tetragonal InSi2TaO8 (No. 119), V(O)^0 (2-fold site), 36-site supercell, all Δμ = 0 relative to the elemental phases | DFT (PBE) | ΔE_f: 5.47 eV
rhombohedral Ag2ReCl6 (No. 148) | rVV10 (remark: not the ground state) | calculated largest gap near E_F: 0.683 eV | calculated highest occupied to lowest unoccupied eigenvalue gap: 0.683 eV
hexagonal close-packed Re (11-20) surface, 8.3-Å-thick slab | DFT (r2SCAN) | E_vac − E_F: 4.50 eV [measured: work function 5.08 eV (single crystal, (11-20) face, clean surface, field emission)]
wurtzite AlAs (11-20) surface, 8.0-Å-thick slab | DFT (PBE) | electron affinity (EA): 3.82 eV [measured: AlAs (zincblende, F-43m): electron affinity 3.5 eV (298 K)]
WC-type NbN | DFT (r2SCAN) | volume per atom: 10.9 Å³ per atom [measured: volume 10.44 Å³/atom (diffraction)]
Mo (110) surface, 13.4-Å-thick slab | DFT (PBE) | surface energy σ: 2.88 J m-2 [measured: Mo (Im-3m): mean surface energy 1.96 J/m² (solid at melting point)]
tetragonal Al2CuNi (No. 123), Ga(Al), doped with 25% gallium | DFT (PBE) | average DOS within approximately ±0.4 eV of the Fermi level: 0.238 states/eV per atom
orthorhombic WTeMo2O12 (No. 44) | DFT (r2SCAN) (remark: doubtful: it includes the strain energy of another functional's geometry) | energy of mixing ΔE_mix (reference states: WMoO6 and TeMoO6, both in space group Imma): 1.688 meV/atom
cubic Mg3P2 (No. 224) | DFT (PBE) | calculated lowest direct band-gap energy E_dir: 1.225 eV [measured: Mg3P2 (Ia-3): band gap 1.6 eV (approximate value)]
6H-ZnS (No. 186), Cl(S) (site 2 of 3), 1/18 substitution | DFT (PBE) | cell length a: 3.876 Å | unit cell dimension c: 19.05 Å | ⟨d⟩ from the doped site to its 4 NNs: 2.592 Å | lattice volume change on a per-atom basis: 2.385 %
C11b MoGe2, +1% biaxial strain in the (001) plane | DFT (PBEsol) | average DOS within approximately ±0.4 eV of the Fermi level: 0.249 states/eV per atom
orthorhombic CoFeAs2 (100) surface (No. 31), 6.8-Å-thick slab | DFT (PBE) (remark: doubtful) | average DOS within approximately ±0.2 eV of the Fermi level: 1.127 states/eV per atom